Calculated properties

[GW (G0W0@HSE06)] HgSnF6 [R-3]: computed energy gap = 6.38 eV
[SevenNet-0 (machine-learned potential)] NbW7 [P4/mmm], +2.4% uniaxial strain along [110]: atomic volume = 16.5 Å^3/atom
[HSE12s] tetragonal SRO [I4/mcm]: average DOS within approximately ±0.2 eV of the Fermi level = 0.172 states/eV per atom, spin polarisation near the Fermi level = -100 %, highest spin moment of any atom = 1.161 μ_B [experimental value: SrRuO3 (perovskite, Pnma): ordered moment = 1.4 μB (for Ru, neutron diffraction)]
[r2SCAN+SOC] lanthanum zirconate pyrochlore, (111) biaxial strain, ε = -1.2%: atomic volume = 14.2 Å^3/atom [experimental value: unstrained La2Zr2O7 (Fd-3m): volume = 14.26 Å³/atom (diffraction)]
[r2SCAN-L] tetragonal Zr3Au2In [P4/mmm], +2% uniaxial strain parallel to [001] (remark: doubtful): strain energy per atom = 1.581 meV/atom
[r2SCAN+D3(BJ)] monoclinic Mo3SSe5 [Cm], (001) biaxial strain, ε = +0.75%: lattice parameter a = 13.12 angstrom, cell length b = 3.307 angstrom, c = 9.971 angstrom, crystallographic density D_x = 6.499 g cm⁻³, average nearest-neighbour interatomic distance = 2.483 angstrom, min. Mo–1NN distance = 2.394 angstrom
[DFT-PBEsol] tetragonal NbWPd8 [P4/m] (remark: doubtful: two programs disagree under PBEsol): index of refraction at 589 nm = 4.816
[rSCAN] monoclinic LuTaS4 [P2/c] (remark: doubtful: it includes the strain energy of another functional's geometry): E_f = -1.52 eV/atom
[rev-vdW-DF2] Zr3Si5C6Ge2 [P3m1]: average DOS within approximately ±0.4 eV of the Fermi level = 0.225 states/eV per atom
[rVV10] triclinic C6H23N3NiO7Te [P-1] (remark: doubtful): hole effective mass m_h* harmonically averaged over directions = 7.892 m0
[PET-OMat-S (machine-learned potential)] tetragonal ZrPd5Ga [P4/mmm], -1% uniaxial strain parallel to [001]: strain energy per atom = 0.608 meV/atom, stress along the uniaxial loading direction (positive for tension) = -1.180 GPa
[DFT-r2SCAN] cubic NaCaP [F-43m]: E_f = -0.99 eV/atom